{"compound": "BaAl2Ge2", "space_group": "P-3m1, No. 164", "method": "r2SCAN meta-GGA", "volume per atom [Å3/atom]": 24.8, "lab value": "BaAl2Ge2 (I4/mmm): volume = 23.56 Å³/atom (diffraction)"}
{"compound": "BaPdS2", "space_group": "Cmcm, No. 63", "method": "r2SCAN+rVV10", "volume per atom [Å3/atom]": 25.3}
{"compound": "ordered As2Te0.5Se2.5", "space_group": "P-1, No. 2", "method": "r2SCAN+rVV10", "volume per atom [Å3/atom]": 26.9}
{"compound": "NaLiY2Te4", "space_group": "Imma, No. 74", "method": "r2SCAN meta-GGA", "volume per atom [Å3/atom]": 30.4}